First-principles data

compound; space group; functional; magnetic moment [μB/atom]; experiment
cubic Co2FeSi; Fm-3m, no. 225; r2SCAN+SOC; 1.49; saturation moment per atom 1.492 μB (L2_1 Heusler, 5 K, SQUID magnetometry)